Computed values

formula, space group, system, theory, average volume per atom [Å³/atom], observed
AlCl6Cs2Li, Fm-3m, at a pressure of 0.5 GPa, SevenNet-l3i5+D3(BJ) (machine-learned potential), 24.8, -
D022 niobium trialuminide, I4/mmm, uniaxially strained by -1.5% along [100], PET-OMat-S (machine-learned potential), 15.9, -
Ge2SbScTe5, Cm, -, optB88-vdW, 32.0, -
As2Ga2In5P5, R3m, at a pressure of 3 GPa, HSE, 23.9, -
Ag2Cu, P6_3/mmc, -, r2SCAN-L, 15.9, -
CuBC4N4, P-43m, -1.5% uniaxial strain along [001], r²SCAN, 15.6, -
B1 indium mononitride, -, -, optB88-vdW, 13.3, InN (P63mc): volume 15.39 Å³/atom (diffraction)
Cu4PdSb, F-43m, at a pressure of 12 GPa, GGA-PBEsol, 12.7, -
Mg3Hg3Se5Te, P3m1, -, r²SCAN, 28.9, -
Ga2GeRh2, P-3m1, -, HISS, 15.1, -
S6Se2Sn3Zr, C2/m, -, PET-OMat-S (machine-learned potential), 25.2, -
Bi2NaO6Ta, R3, under biaxial strain of +1.5% in the (10-10) plane, SevenNet-l3i5 (machine-learned potential), 15.3, -